DFT (LDA) gives BaFCl (space group F-43m) a volume of 25.2 Å³ per atom. In the lab, BaFCl (P4/nmm) shows a volume of 23.56 Å³/atom (diffraction). DFT-r2SCAN gives a two-dimensional structure of SnAsSe3 an ionization potential of 5.25 eV. DFT-PBE predicts that ZrTa2C3 (space group Immm) has a lattice constant a of 3.209 Å, a lattice constant b of 4.546 Å, a lattice constant c of 9.641 Å, a density of 11.55 g/cm³ and a mean distance to the nearest neighbour of 2.249 Å. HSE06@PBE gives a two-dimensional structure of Sb2Te3 a theoretical band gap of 1.14 eV. DFT-PBEsol predicts that Cu2S (space group Pn-3m) has a volume of 19.3 Å³ per atom. In the lab, Cu2S (P43212) shows a volume of 15.02 Å³/atom (diffraction). DFT-PBEsol predicts that Hf2N (space group P42/mnm) (+0.75% biaxial strain parallel to (001)) has a lattice constant a of 5.327 Å, a lattice constant c of 3.209 Å, a density of 13.53 g/cm³, a mean distance to the nearest neighbour of 2.223 Å, a shortest distance from Hf to its first shell of neighbours of 2.223 Å and a longest distance from Hf to its first shell of neighbours of 2.228 Å. DFT-PBE predicts that PbBi (space group P4/mmm) (-3% biaxial strain parallel to (110)) has a theoretical band gap of 0.00 eV. GLLB-SC gives GeSi2O6 (space group C222) (ε_[100] = -0.5%, uniaxial) a mean electron effective mass of 0.60 electron masses.